First-principles data

rock-salt LaTe (Fm-3m) was studied in vdW-DF-cx, where its aggregate shear modulus equals 23.4 GPa, its isotropic modulus of elasticity E equals 62.2 GPa, its isotropic Poisson ratio ν equals 0.333, its elastic stiffness constant C$_{11}$ equals 164 GPa, its elastic stiffness constant C$_{12}$ equals 11.2 GPa and its elastic stiffness constant C$_{13}$ equals 11.2 GPa.
Within LDA, trigonal LiNbO$_3$ is found to have an aggregate shear modulus of 75.1 GPa, an isotropic modulus of elasticity E of 188 GPa, an isotropic Poisson ratio ν of 0.254, an elastic stiffness constant C$_{11}$ of 219 GPa, an elastic stiffness constant C$_{12}$ of 68.1 GPa and an elastic stiffness constant C$_{13}$ of 80.3 GPa. As measured, it has a shear modulus of 66.86 GPa (trigonal, single crystal, 298 K, Hill average of single-crystal constants, adiabatic, ultrasonic pulse), a Young's modulus of 170 GPa, a Poisson's ratio of 0.25, a C11 of 202 GPa (single crystal, 298 K), a C12 of 53 GPa (single crystal, constant field) and a C13 of 75 GPa (single crystal, constant field).
CHf$_2$Sn MAX phase was studied in HSE06, where its aggregate shear modulus equals 92.3 GPa, its isotropic modulus of elasticity E equals 229 GPa, its isotropic Poisson ratio ν equals 0.243, its elastic stiffness constant C$_{11}$ equals 262 GPa, its elastic stiffness constant C$_{12}$ equals 69.9 GPa and its elastic stiffness constant C$_{13}$ equals 105 GPa. In experiments on CHf2Sn (P63/mmc), the Young's modulus is 237 GPa.
scheelite GeHfO$_4$ was studied in MS2, where its aggregate shear modulus equals 102 GPa, its isotropic modulus of elasticity E equals 268 GPa, its isotropic Poisson ratio ν equals 0.318, its elastic stiffness constant C$_{11}$ equals 451 GPa, its elastic stiffness constant C$_{12}$ equals 188 GPa and its elastic stiffness constant C$_{13}$ equals 151 GPa.
spinel CdCr2Se4 (Fd-3m) was studied in MS2, where its aggregate shear modulus equals 28.6 GPa, its isotropic modulus of elasticity E equals 76.0 GPa, its isotropic Poisson ratio ν equals 0.331, its elastic stiffness constant C$_{11}$ equals 99.8 GPa, its elastic stiffness constant C$_{12}$ equals 62.3 GPa and its elastic stiffness constant C$_{13}$ equals 62.3 GPa.
cubic F$_2$Sr was studied in vdW-DF3-opt2, where its aggregate shear modulus equals 34.7 GPa, its isotropic modulus of elasticity E equals 89.9 GPa, its isotropic Poisson ratio ν equals 0.296, its elastic stiffness constant C$_{11}$ equals 125 GPa, its elastic stiffness constant C$_{12}$ equals 47.4 GPa and its elastic stiffness constant C$_{13}$ equals 47.4 GPa. In experiments on it, the shear modulus is 35 GPa (cubic, polycrystal, 293 K), the Young's modulus is 90 GPa (cubic, 293 K, polycrystal average from single-crystal data), the Poisson's ratio is 0.288 (260 K, Hill average of single-crystal elastic constants), the C11 is 124 GPa (cubic, single crystal, 298 K) and the C12 is 43.05 GPa (fluorite, single crystal, 300 K, ultrasonic).
Within rev-vdW-DF2, huntite-type Al$_3$B$_4$O$_{12}$Y is found to have an aggregate shear modulus of 81.1 GPa, an isotropic modulus of elasticity E of 213 GPa, an isotropic Poisson ratio ν of 0.316, an elastic stiffness constant C$_{11}$ of 388 GPa, an elastic stiffness constant C$_{12}$ of 204 GPa and an elastic stiffness constant C$_{13}$ of 93.8 GPa. In experiments on it, the C11 is 404.7 GPa (295 K, ultrasonic pulse-echo), the C12 is 211.4 GPa (295 K, ultrasonic pulse-echo) and the C13 is 97.5 GPa (295 K, ultrasonic pulse-echo).
Within HSEsol, calcite-type CO$_3$Zn is found to have an aggregate shear modulus of 61.0 GPa, an isotropic modulus of elasticity E of 160 GPa, an isotropic Poisson ratio ν of 0.311, an elastic stiffness constant C$_{11}$ of 281 GPa, an elastic stiffness constant C$_{12}$ of 124 GPa and an elastic stiffness constant C$_{13}$ of 87.3 GPa.
helvine (Be$_3$Mn$_4$O$_{12}$SSi$_3$) was studied in LAK, where its aggregate shear modulus equals 50.5 GPa, its isotropic modulus of elasticity E equals 133 GPa, its isotropic Poisson ratio ν equals 0.321, its elastic stiffness constant C$_{11}$ equals 179 GPa, its elastic stiffness constant C$_{12}$ equals 96.4 GPa and its elastic stiffness constant C$_{13}$ equals 96.4 GPa.
hcp Hf (P6$_3$/mmc) was studied in PBE+D3, where its aggregate shear modulus equals 58.3 GPa, its isotropic modulus of elasticity E equals 149 GPa, its isotropic Poisson ratio ν equals 0.279, its elastic stiffness constant C$_{11}$ equals 190 GPa, its elastic stiffness constant C$_{12}$ equals 71.9 GPa and its elastic stiffness constant C$_{13}$ equals 70.1 GPa. As measured, it has a shear modulus of 56 GPa (hcp), a Young's modulus of 137 GPa (A3), a Poisson's ratio of 0.26 (hcp), a C11 of 181.1 GPa (hexagonal, single crystal, 293 K), a C12 of 77.2 GPa (α, hcp, single crystal, 298 K, adiabatic) and a C13 of 66.1 GPa (single crystal, 298 K).
Nb4AlC3 (P63/mmc) was studied in LAK, where its aggregate shear modulus equals 151 GPa, its isotropic modulus of elasticity E equals 368 GPa, its isotropic Poisson ratio ν equals 0.219, its elastic stiffness constant C$_{11}$ equals 430 GPa, its elastic stiffness constant C$_{12}$ equals 124 GPa and its elastic stiffness constant C$_{13}$ equals 128 GPa. In the lab, Nb4AlC3 (P63/mmc) shows a shear modulus of 127 GPa (413 MAX phase), a Young's modulus of 306 GPa (413 MAX phase) and a Poisson's ratio of 0.2 (413 MAX phase).
Within revPBE+D3, O$_4$PTb (I4$_1$/amd) is found to have an aggregate shear modulus of 59.7 GPa, an isotropic modulus of elasticity E of 157 GPa, an isotropic Poisson ratio ν of 0.318, an elastic stiffness constant C$_{11}$ of 273 GPa, an elastic stiffness constant C$_{12}$ of 27.0 GPa and an elastic stiffness constant C$_{13}$ of 94.8 GPa.